aluminum niobate [No. 115] by PBEsol → theoretical smallest direct gap 2.147 eV
L12 PtFe3 [Pm-3m] by PBE → density of states within about 0.2 eV of the Fermi level 1.074 states/eV per atom, spin polarisation near the Fermi level -62.77 %, largest spin moment on one atom 2.731 μB [measured: ordered moment = 2.7 μB (Cu3Au type, for Fe, 4.2 K, atomically ordered)]
NbFe6Ge6 [P6/mmm] by PBE → volume 13.6 Å³/atom [measured: volume = 13.40 Å³/atom (diffraction)]
Al2V3N [No. 213], biaxial ε_∥ = +2%, (001) plane by r2SCAN → density 4.984 g/cm³, mean distance to the nearest neighbour 2.199 Å, shortest distance from Al to its first shell of neighbours 2.462 Å, longest distance from Al to its first shell of neighbours 2.872 Å, strain normal to the (001) plane -1.293 %
cubic lead hafnate, relaxed from Pm-3m by PBE → volume 14.3 Å³/atom [measured: PbHfO3 (Pbam): volume = 14.10 Å³/atom (100 K, diffraction)]
CdSiN2 [R3m], +0.5% biaxial strain in the (0001) plane by PBEsol (remark: without LO-TO splitting) → highest zone-center phonon 1058 cm-1
AlAuSb4O12 [No. 10], biaxial ε_∥ = +0.8%, (010) plane by PBE (remark: doubtful) → density of states within about 0.4 eV of the Fermi level 0.102 states/eV per atom
Pt4GeSi3 [No. 8], under +6.75% shear between [100] and [001] by PET-OMat-S (machine-learned potential) → energy relative to the unstrained cell 19.75 meV/atom, shear stress 5.841 GPa
AuCsSe [No. 63], [100] axis strained uniaxially by +1.2% by PBE → mean electronic relative permittivity 4.277, long-wavelength refractive index (mean over directions) 2.068
InSc2YN4 [No. 139] by PBEsol (remark: doubtful) → static dielectric constant 117.2
Ba3SeTe2 [P-6m2] by PBEsol → bulk modulus 34 GPa
Zn4CdMgO6 [No. 10], biaxial ε_∥ = -0.8%, (001) plane by PBE → volume 10.6 Å³/atom
niobium pentoxide [No. 139] by PW91 → volume 19.3 Å³/atom [measured: Nb2O5 (C2/c): volume = 11.91 Å³/atom (diffraction)]
ZnMgSe2 [No. 156] by r2SCAN (remark: without LO-TO splitting) → highest zone-center phonon 294 cm-1
ScCsRb2F6 [No. 87], biaxial ε_∥ = -1.2%, (110) plane by LDA → electron effective mass 0.49 m_e
WMo3S8 [No. 44] by HSE03 → theoretical band gap 1.28 eV